DFT results

Task: estimate the r2SCAN meta-GGA result for SmAg2Ge2 (space group I4/mmm).
Answer: atomic volume 20.0 Å^3/atom

Q: What does r²SCAN+D4 give for BiAu3S3 (space group R3c, No. 161)?
A: The atomic volume is 22.7 Å^3/atom.

Task: estimate the r²SCAN+U result for Cs3CrF5 (space group P4/mbm, No. 127).
Answer: atomic volume 22.9 Å^3/atom

Task: estimate the HSE06 hybrid DFT result for BiCdO2I (space group Cmcm).
Answer: atomic volume 21.4 Å^3/atom

Q: What does r2SCAN meta-GGA give for LiRh2Si2 (space group P4/mbm, No. 127)?
A: The atomic volume is 13.4 Å^3/atom.

Task: estimate the r²SCAN+U result for BaCrF4 (space group Fddd, No. 70).
Answer: atomic volume 16.9 Å^3/atom

Task: estimate the r2SCAN meta-GGA result for Pb2MgWO6 (space group R3, No. 146).
Answer: atomic volume 12.8 Å^3/atom
Measurements on Pb2MgWO6 (Pnma) find a volume of 12.90 Å³/atom (diffraction).

Q: What does r²SCAN+rVV10 give for Y2Bi2Te3 (space group R-3m, No. 166)?
A: The atomic volume is 34.9 Å^3/atom.

Task: estimate the r²SCAN+rVV10 result for Fr2ThCdPo4 (space group C2, No. 5).
Answer: atomic volume 49.1 Å^3/atom

Q: What does r²SCAN+rVV10 give for KMoCl4 (space group P-1, No. 2)?
A: The atomic volume is 25.6 Å^3/atom.

Task: estimate the DFT (PBE) result for Lu2Mn3Fe (space group C2/m, No. 12).
Answer: atomic volume 15.6 Å^3/atom

Q: What does r²SCAN+rVV10 give for pyrite-type CdO2?
A: The atomic volume is 12.3 Å^3/atom.

Q: What does r2SCAN meta-GGA give for EuMg(CO3)2 (space group Pmc21, No. 26)?
A: The atomic volume is 11.1 Å^3/atom.

Task: estimate the r²SCAN+rVV10 result for Nb2Se (space group P4/nmm, No. 129).
Answer: atomic volume 19.0 Å^3/atom
As measured, Nb2Se (C2/m) has a volume of 18.51 Å³/atom (diffraction).

Q: What does r2SCAN meta-GGA give for TbCd2 (space group P6/mmm, No. 191)?
A: The atomic volume is 24.3 Å^3/atom.
Experimentally, TbCd2 (P6/mmm) has a volume of 23.96 Å³/atom (diffraction).

Task: estimate the HSE06 hybrid DFT result for cristobalite-type BAsO4.
Answer: atomic volume 11.6 Å^3/atom
In experiments on BAsO4 (I-4), the volume is 11.26 Å³/atom (diffraction).

Q: What does r2SCAN meta-GGA give for CaRh2B2 (space group Fddd, No. 70)?
A: The atomic volume is 14.4 Å^3/atom.
When it is measured, the volume is 14.29 Å³/atom (diffraction).

Task: estimate the DFT (PBE) result for K2FeCl6 (space group Fm-3m).
Answer: atomic volume 26.6 Å^3/atom

Q: What does DFT (PBE) give for Ba3Dy4O9 (space group R32, No. 155)?
A: The atomic volume is 17.4 Å^3/atom.
In experiments on Ba3Dy4O9 (R3), the volume is 17.13 Å³/atom (diffraction).

Task: estimate the r²SCAN+U result for FeCrSiO5 (space group C2/c, No. 15).
Answer: atomic volume 11.0 Å^3/atom

Q: What does r2SCAN meta-GGA give for Cs2Ag2ZrTe4 (space group C222)?
A: The atomic volume is 37.6 Å^3/atom.
In the lab, it shows a volume of 35.74 Å³/atom (diffraction).

Q: What does r²SCAN+rVV10 give for KAgZnS2 (space group Cmme, No. 67)?
A: The atomic volume is 23.6 Å^3/atom.

Q: What does r2SCAN meta-GGA give for CuNiS2 (space group P42/mmc, No. 131)?
A: The atomic volume is 16.3 Å^3/atom.

Task: estimate the HSEsol result for Li5InTe4 (space group I-4, No. 82).
Answer: atomic volume 26.4 Å^3/atom